DFT results

## SnS<sub>2</sub> (Fd-3m, No. 227)
GLLB-SC results
calculated band gap E<sub>g</sub>: 2.51 eV
experiment: SnS2 (CdI2 type, berndtite, P-3m1): band gap = 2.2 eV

## Ta3Pt (Pm-3n)
MS0 results
calculated band gap E<sub>g</sub>: 0.00 eV
experiment: band gap = 0 eV (A15, a metal, no gap)

## Ag2Al2Se2TeS (P1)
mBEEF results
calculated band gap E<sub>g</sub>: 2.02 eV

## zinc-blende SiGe, +2.25% [110] uniaxial strain
PBE0 results
calculated band gap E<sub>g</sub>: 1.54 eV
experiment: Si0.5Ge0.5 (alloy, amorphous): optical gap = 1.43 eV (film, hydrogenated a-Si,Ge:H, about 50 at.% Ge, magnetron sputtered, Tauc plot)

## K<sub>3</sub>NaTe<sub>2</sub> (P-4m2, No. 115)
HSEsol results
calculated band gap E<sub>g</sub>: 2.73 eV

## 2H-AlP, at a pressure of 3 GPa
GLLB-SC results
calculated band gap E<sub>g</sub>: 3.24 eV
experiment: AlP (F-43m) at ambient pressure: band gap = 2.5 eV (4 K, excitonic edge of the indirect gap)

## GeSn<sub>3</sub>O<sub>8</sub> (Pmmm, No. 47)
GGA-PBEsol results
calculated band gap E<sub>g</sub>: 0.75 eV

## Rb<sub>2</sub>ScInI<sub>4</sub>Br<sub>2</sub> (P-1, No. 2)
r2SCAN-L results
calculated band gap E<sub>g</sub>: 2.12 eV

## MgCd<sub>2</sub>HgSe<sub>4</sub> (Amm2, No. 38)
HSE03 results
calculated band gap E<sub>g</sub>: 1.10 eV

## MgNbNi<sub>2</sub> (P4/mmm, No. 123)
HSEsol results
calculated band gap E<sub>g</sub>: 0.00 eV

## zinc-blende ZnTe, +1% [111] uniaxial strain
LDA results
calculated band gap E<sub>g</sub>: 0.93 eV
experiment: unstrained ZnTe (F-43m): band gap = 2.28 eV (298 K)

## Ca<sub>3</sub>TaN<sub>3</sub> (Cmcm, No. 63)
r²SCAN results
calculated band gap E<sub>g</sub>: 1.00 eV

## LiNbRhGa (F-43m, No. 216)
HSE results
calculated band gap E<sub>g</sub>: 0.99 eV

## TiNbGaAl (Pmmm), -2% biaxial strain in the (100) plane
HSE results
calculated band gap E<sub>g</sub>: 0.00 eV

## Ta<sub>2</sub>Ti<sub>4</sub>C<sub>3</sub> (P3m1, No. 156)
GGA-PBEsol results
calculated band gap E<sub>g</sub>: 0.00 eV

## MnO (P63mc), on the lattice of CdO
r2SCAN+SOC results
calculated band gap E<sub>g</sub>: 0.00 eV
experiment: unstrained MnO (Fm-3m): band gap = 3.6 eV